When TlBF4 (Pnma) is measured, the volume is 16.96 Å³/atom (diffraction). With r2SCAN+rVV10, we obtain for orthorhombic TlBF4 (space group No. 62) a V/N of 15 Å³ per atom.
Calculations on monoclinic Sc15Os5C19 (space group No. 8) (wavelength: 633, thickness: 10) with r2SCAN+rVV10 yield a plasma energy (minimum over polarisation directions) of 0.99 eV, an Ep,mid/Ep,max of the three principal plasma energies of 0.32, a reflectance at 633 nm of 47 %, a plasmonic FOM (−Re ε/Im ε) at 633 nm of 0.00, a lightness L* of 73 and a redness (a*) of 2.
With r2SCAN, we obtain for orthorhombic TiNiPd2 (space group No. 63) a bulk modulus of 201 GPa.
With r2SCAN, we obtain for HfZrN2 (space group R-3m) a V/N of 12 Å³ per atom.
With r2SCAN, we obtain for a (100) slab of orthorhombic Rb2HgGe (space group No. 63) an E_surf of 0.2 J/m2.
As measured, BaSi2 (Pnma) has a formation enthalpy of -36.6 kcal/mol (298 K). Calculations on orthorhombic BaSi2 (space group Pnma) with HSE06 yield an E_form of -0.4 eV per atom.
Calculations on a (100) slab of orthorhombic Tl2Sb2O(PO4)2 (space group No. 18) with r2SCAN yield an E_vac − E_VBM of 6.0 eV.
Calculations on Rb2CdZn2GeTe6 (space group P212121) with r2SCAN yield a calculated density of 5.00 g cm⁻³, a signed distance to the hull of all other phases (positive above) of 75 meV/atom and an energy of cohesion of 2.53 eV per atom.
With r2SCAN+rVV10, we obtain for the (102) surface of V3SbO10 (space group P4/n) an E_surf of 0.6 J/m2.
Calculations on Be2BAsSeS (space group P3m1) with r2SCAN yield a r2SCAN electronic dielectric constant of 6.72.
With r2SCAN, we obtain for Ni5Ga2Te2 (space group P-3m1) a G of 28 GPa and an E of 73 GPa.
Calculations on Sr2MnTe6 (space group Amm2) with r2SCAN+rVV10 yield a calculated density of 5.69 g cm⁻³, a signed distance to the hull of all other phases (positive above) of 88 meV/atom, an energy of cohesion of 3.44 eV per atom and a total density of states (TDOS) at EF of 0.15 per eV per atom.
With r2SCAN, we obtain for tetragonal Mg4CuAg3Sb4 (space group No. 121) a magnetization M of 0.0 Bohr magnetons per atom.
With r2SCAN, we obtain for a (100) slab of monoclinic NaAlSi6O(CN2)4N6 (space group No. 4) an E_surf of 1.4 J/m2.
With r2SCAN, we obtain for monoclinic DyFeB4 (space group No. 10) (remark: 4f moments left out; the magnetic order is undecided) a max. atomic moment of 1.62 μB, a μ0M of 0.10 T, an absolute value of the spin polarization at EF of 1 % and a FM stabilisation energy against the most favourable competing order of 0.0 meV per magnetic atom.
Calculations on a (201) slab of orthorhombic ZrCoGe (space group No. 62) with r2SCAN yield an E_surf of 2.0 J/m2.
Calculations on orthorhombic LaSc2IrTe6 (space group No. 36) with HSE06 yield a calculated min. direct gap of 1.74 eV, a calculated density of 6.01 g cm⁻³ and a signed distance to the hull of all other phases (positive above) of 89 meV/atom.
Calculations on tetragonal Mg5InAs (space group No. 123) with r2SCAN+rVV10 yield a bulk modulus of 46 GPa.
Calculations on trigonal Sc3Au3SnGe2 (space group No. 156) with SCAN yield an E_form of -1.0 eV per atom.
With AMSET without the carriers' screening of phonons (r2SCAN's bands fitted to HSE06's, with spin-orbit coupling), we obtain for PbCu2O2 (space group C2/c) (temperature: 600, bands: hse06, carriers: holes, doping: 19) an AMSET-calculated hole mobility μh at 600 K of 1 cm² V⁻¹ s⁻¹, an AMSET hole mobility along the second-best axis at 600 K of 1 cm² V⁻¹ s⁻¹, a Fröhlich scattering fraction for holes in the impurity-free crystal at 600 K of 96 %, a hole POP scattering rate at 600 K (undoped crystal) of 485.1 per ps, a hole mobility at p = 10¹⁹ cm⁻³ and 600 K (AMSET) of 1 cm² V⁻¹ s⁻¹ and a hole conductivity σp from AMSET (10¹⁹ holes/cm³, 600 K) of 2 S/cm.
Calculations on MgNi3O6 (space group C2/m) with r2SCAN (remark: the magnetic order is undecided) yield a magnetization M of 0.2 Bohr magnetons per atom.
Calculations on tetragonal PrPd4Te2 (space group No. 136) with linear response in r2SCAN yield a λe-ph of 0.59.
Calculations on hexagonal BaY4Ga2Te4 (space group No. 194) with r2SCAN yield an Ep,mid/Ep,max of the three principal plasma energies of 1, a planar-surface αs of 56 %, a T_vis (daylight, 10 nm thick film) of 54 %, a plasmonic FOM (−Re ε/Im ε) at 633 nm of 0.00, a reflectance at 633 nm of 32 % and a reflectance difference between polarizations at 633 nm of 9 points.
Calculations on a (10-10) slab of rhombohedral BeAl2O4 (space group No. 148) with r2SCAN yield an E_surf of 1.5 J/m2.